{"formula": "In6S2Se2Te5", "sg": "C2/m", "case": "on the lattice of Sb6S2Se2Te5", "xc": "r2SCAN+D3(BJ)", "mean distance to the nearest neighbour [Å]": 2.716, "mean distance from the In site to its first shell of neighbours [Å]": 2.905}
{"formula": "BaSrCo4P8", "sg": "P4/mmm", "case": "at a pressure of 3 GPa", "xc": "PBEsol", "density of states within about 0.4 eV of the Fermi level [states/eV per atom]": 0.556}
{"formula": "LaPtSn2", "sg": "P21/m", "xc": "PBEsol", "volume [Å³ per atom]": 24.6}
{"formula": "HfZr2GeO8", "sg": "I4/mmm", "xc": "evGW0@r2SCAN", "calculated smallest direct gap [eV]": 0.915, "median energy of the optical transitions [eV]": 9.089}
{"formula": "C42H24N16Se2", "sg": "P-1", "xc": "LDA", "formation energy [eV per atom]": 0.16}
{"formula": "PtCo4Al5", "sg": "P4/m", "xc": "PBEsol", "magnetic moment [μB per atom]": 0.13}
{"formula": "MgLa2CrO6", "sg": "R-3", "xc": "r2SCAN", "volume [Å³ per atom]": 11.7}
{"formula": "Ru3Al2Co7", "sg": "P3m1", "xc": "PBEsol+DMFT", "largest lasting moment of a d shell in the paramagnet [μB]": 0.819, "largest instantaneous moment of a d shell [μB]": 1.638, "mass enhancement of the quasiparticles": 1.863}
{"formula": "Ba2SbSiAs", "sg": "P21/m", "xc": "TASK", "remark": "doubtful", "density of states within about 0.2 eV of the Fermi level [states/eV per atom]": 0.115}
{"formula": "Na2PbSnO4", "sg": "P-6m2", "xc": "r2SCAN", "density of states within about 0.2 eV of the Fermi level [states/eV per atom]": 0.088}
{"formula": "Hf2BiSb3", "sg": "Fmm2", "xc": "PBEsol", "density of states within about 0.2 eV of the Fermi level [states/eV per atom]": 0.278}
{"formula": "WTa3S8", "sg": "P-6m2", "case": "cell parameters taken from WTa3Se8", "xc": "LDA", "density of states within about 0.4 eV of the Fermi level [states/eV per atom]": 0.518}
{"formula": "CO2", "sg": "Pa-3", "xc": "r2SCAN+rVV10", "calculated smallest direct gap [eV]": 7.352}
{"formula": "CuAl2-type Cr2B", "case": "+1% strain applied along the [001] axis", "xc": "SevenNet-0 (machine-learned potential)", "energy relative to the unstrained cell [meV/atom]": 0.719, "uniaxial stress, positive in tension [GPa]": 2.396}
{"formula": "La4SnPbO10", "sg": "P2/m", "case": "+3% strain applied along the [010] axis", "xc": "PBEsol", "calculated smallest direct gap [eV]": 1.139}
{"formula": "Zr2TiVS8", "sg": "P-3m1", "xc": "LDA (VWN)+U", "largest spin moment on one atom [μB]": 1.205}
{"formula": "CrCu5", "sg": "C2/m", "xc": "optB88-vdW", "formation energy [eV per atom]": 0.15}
{"formula": "Fe3AlGe2", "sg": "P6/mmm", "case": "FM", "xc": "rMS-RPBEl", "magnetic moment [μB per atom]": 0.77}
{"formula": "Ta4Nb4Mo", "sg": "I4/mmm", "xc": "PET-OMat-S (machine-learned potential)", "remark": "without LO-TO splitting", "highest zone-center phonon [cm⁻¹]": 191}
{"formula": "Ta2MoS4Se2", "sg": "P-6m2", "case": "biaxial ε∥ = -3%, (0001) plane", "xc": "rev-vdW-DF2", "reflectance at 589 nm [%]": 37.07, "refractive index at 589 nm": 3.933, "extinction coefficient at 589 nm": 0.815, "refractive index at 193 nm": 2.008, "extinction coefficient at 193 nm": 2.262}
{"formula": "CrTlF6", "sg": "R-3", "xc": "PBEsol", "volume [Å³ per atom]": 15.9}
{"formula": "GdAgOSe", "sg": "P4/nmm", "case": "biaxial ε∥ = +4.5%, (001) plane", "xc": "PET-OMat-S+D3(BJ) (machine-learned potential)", "energy relative to the unstrained cell [meV/atom]": 29.58, "mean in-plane stress, positive in tension [GPa]": 5.267}
{"formula": "C6H2B2Cl2O4", "sg": "P-1", "case": "at a pressure of 2 GPa", "xc": "LDA", "volume [Å³ per atom]": 10.7, "expt.": "C6H2B2Cl2O4 (P-1) at ambient pressure: volume 13.04 Å³/atom (100 K, diffraction)"}
{"formula": "ordered Ga0.5Al0.5Se", "sg": "P-6m2", "xc": "r2SCAN+D3(BJ)", "electron effective mass [electron masses]": 0.57}